Simulation summary

Al₂As₆Ga₅Sb (#160) (+3% uniaxial strain along [11-20]) was studied in GGA-PBEsol, where its strain-induced change in total energy equals 6.115 meV/atom and its uniaxial stress σ (positive in tension) equals 2.793 GPa.

Within PET-MAD-S 1.6 (machine-learned potential), GaVO₄ (gallium vanadate) (#63) is found to have a K_0 of 109 GPa.

Pt₂ScZn₃ (#191) (+1% biaxial strain in the (0001) plane, other dimensions held) was studied in HSE06 hybrid DFT, where its frequency of the lowest Γ-point optical mode (negative values denote imaginary frequencies) equals 47.15 cm⁻¹.

Within WC, CdCl₂H₂MgO₂ (#156) is found to have a formation energy from the elements of -1.6 eV/atom.

1T-silicon ditelluride (#164) (+2.4% biaxial strain in the (0001) plane, other dimensions held) was studied in rVV10, where its DOS within ~0.2 eV of E_F equals 0.586 states/eV per atom, its average Fermi velocity equals 4.144 10⁵ m/s, its strain-induced change in total energy equals 11.80 meV/atom and its average in-plane stress (σ_xx + σ_yy)/2 (tensile > 0) equals 2.515 GPa.

Ga2NSb (Pmc21) (+1.2% uniaxial strain along [100]) was studied in GGA-PBEsol, where its atomic volume equals 19 Å³/atom.

Ag₂InLaZn (#63) was studied in GGA-PBEsol, where its DOS within ~0.4 eV of E_F equals 0.657 states/eV per atom and its highest zone-center phonon frequency of the computed cell equals 217.5 cm⁻¹.

Within PET-OMat-S (machine-learned potential), InPt₂Y₂ (#71) (remark: without LO-TO splitting) is found to have a highest phonon wavenumber at q = 0 (without LO–TO splitting) of 176 cm⁻¹.

Al₂BLuOs₂ (#123) was studied in GGA-PBEsol (remark: doubtful), where its DOS within ~0.2 eV of E_F equals 0.353 states/eV per atom.

Within r2SCANh, MgO₂Zn (#123) (+1% uniaxial strain along [110]) is found to have a calculated minimum direct energy gap of 4.497 eV. Experiment gives MgO2Zn (alloy, P63mc) a band gap of 4.5 eV (film).

Within GGA-PBEsol, Na2Sb2STe2Se (P1) (remark: doubtful: the gap is so narrow that the bands may be inverted) is found to have a m_e* of 0.12 m_e.

Within MACE-MPA-0 (machine-learned potential), B₂La₂NiPdRh₄ (#139) (-1.5% uniaxial strain along [001]) is found to have a strain-induced change in total energy of 1.917 meV/atom and a uniaxial stress σ (positive in tension) of -2.651 GPa.